Simulation summary

| Crystal | Symmetry | Case | observed | Functional | Remark | Result |
|---|---|---|---|---|---|---|
| PdNi | R3̄m | ε_[112̄0] = -0.5%, uniaxial | - | MEAM (force field) | - | strain energy 0.187 meV/atom; applied uniaxial stress (σ > 0 for tension) -0.922 GPa |
| Mn₃FeSi₄ | R3 | - | - | optB88-vdW | doubtful: it includes the strain energy of another functional's geometry | enthalpy of formation -0.4 eV per atom |
| anti-CdI2-type tantalum hemicarbide | - | under biaxial strain of +2.4% in the (0001) plane, other dimensions fixed | - | LDA | - | density of states at the Fermi level 0.238 states/eV per atom; mean carrier speed at the Fermi energy 4.040 10⁵ m/s; strain energy 32.16 meV/atom; ⟨σ∥⟩ (tension positive) 15.18 GPa |
| ordered Sb₀.₅PAs₀.₅Ga | Imm2 | (100) biaxial strain, ε = -3% | - | PET-OMAD-S (machine-learned potential) | - | strain energy 16.47 meV/atom; ⟨σ∥⟩ (tension positive) -4.008 GPa |
| YRh₃C | Pm3̄m | - | - | PBEsol | - | softest optical mode frequency at q = 0 (negative if unstable) 117.0 cm⁻¹ |
| Hf2TiCrN4 | P2/m | +1% biaxial strain in the (100) plane | - | PBE | - | cell length a 5.239 Å; b-axis length 3.167 Å; c 5.479 Å; ρ 10.00 g/cm^3; ⟨dNN⟩ 2.182 Å; smallest first-neighbour distance of nitrogen 2.163 Å |
| MoN | P63/mmc | - | MoN (P63mc): volume = 10.01 Å³/atom (diffraction) | PBEsol | - | mean atomic volume 10 Å³ per atom |
| AuBiO2 | P4mm | - | - | r2SCAN | - | enthalpy of formation -0.4 eV per atom |
| ordered GaAs₀.₂₅Sb₀.₅P₀.₂₅ | Pm | - | - | r2SCAN | - | enthalpy of formation -0.3 eV per atom |
| FePdNi | Imm2 | ε_[010] = -1%, uniaxial | - | LDA | - | net spin moment 1.2 μ_B/atom |
| ScCu₂GaO₄ | P3̄m1 | (0001) biaxial strain, ε = -1.5% | - | PBE | - | electron effective mass 0.47 m_e |
| NiIn₂SnO₆ | P6̄m2 | - | - | optB88-vdW | - | mean atomic volume 13 Å³ per atom |
| Fe₃Co₃Pt₂ | Pmmm | - | - | PET-OMat-S (machine-learned potential) | - | mean atomic volume 13 Å³ per atom |
| Mo2CoNiSi8 | P2/m | at 4 GPa | - | PBE | - | mean atomic volume 14 Å³ per atom |
| Al4C2Ge | R3m | at 6 GPa | - | PBE | - | ρ 3.511 g/cm^3; ⟨dNN⟩ 2.101 Å; volumetric change -5.924 % |
| Na₄HgAs₂ | R3̄m | - | - | WC | - | mean atomic volume 28 Å³ per atom |
| AgCuMn₂As₂ | P4̄m2 | lattice fixed to that of AgCuMn₂P₂ | - | PBEsol | - | net spin moment 0.0 μ_B/atom |
| Ru₂PtNiSi₄ | Pm | - | - | PET-OMat-S (machine-learned potential) | - | shear modulus (VRH average) 88.25 GPa; Hill Young's modulus EH 228.7 GPa |
| platinum | - | - | bulk modulus = 280 GPa (polycrystal, annealed, commercial purity) | AM05 | - | bulk modulus K 288 GPa |
| HfNbCN | P6̄m2 | - | - | r2SCAN | - | electronic density of states near the Fermi level (within about 0.2 eV) 0.396 states/eV per atom; mean carrier speed at the Fermi energy 6.049 10⁵ m/s |
| rock-salt silver chloride | Fm3̄m | - | electron mass = 0.431 m_e (polaron mass, low temperature, cyclotron resonance) | GFN1-xTB (tight binding) | - | electron effective mass 0.74 m_e |
| antimony trisulfide | C2/m | - | Sb2S3 (Pnma): volume = 24.30 Å³/atom (diffraction) | LDA | doubtful: it relaxed to a cell whose proportions differ from the given one's by over 8% | mean atomic volume 23 Å³ per atom |
| ordered In₀.₅Al₀.₅N | P3m1 | - | In0.5Al0.5N (alloy, wurtzite, P63mc): optical gap = 2.56 eV (film, sputtered on sapphire, degenerate n-type 10^20-10^21 cm-3, Burstein-Moss shifted) | GW (G0W0@PBE) | - | theoretical direct band gap 1.787 eV |
| IrSn₂ | Fm3̄m | - | - | PBEsol | - | electronic density of states near the Fermi level (within about 0.2 eV) 0.437 states/eV per atom; mean carrier speed at the Fermi energy 7.581 10⁵ m/s |
| LiCaSn | P6̄m2 | - | - | WC | without LO-TO splitting | highest Γ-point phonon frequency 365 cm⁻¹ |
| rutile-type tungsten dioxide | - | - | WO2 (P21/c): volume = 11.09 Å³/atom (diffraction) | LAK | - | mean atomic volume 11 Å³ per atom |
| elpasolite Rb₂KCrF₆ | - | - | volume = 17.14 Å³/atom (diffraction) | PBE+U | - | mean atomic volume 18 Å³ per atom |
| Sc₃In₂AlN₆ | P3m1 | (0001) biaxial strain, ε = +1.5% | - | HSEsol | - | theoretical direct band gap 2.425 eV |
| ordered Al₀.₅Ga₀.₅N | P3m1 | ε_[11̄00] = -1.5%, uniaxial | - | LDA | - | mean atomic volume 11 Å³ per atom |
| ordered In₂Si₀.₅Ge₁.₅O₇ | R3̄m | ε_[11̄00] = -1%, uniaxial | - | PBE | - | average Poisson strain 0.337 % |
| B₂Te₅ | I4/m | - | - | PBE | - | electron effective mass 0.36 m_e |
| Pt3Cd3Sn2 | Pmm2 | +1% biaxial strain in the (001) plane | - | PBE | - | mean atomic volume 21 Å³ per atom |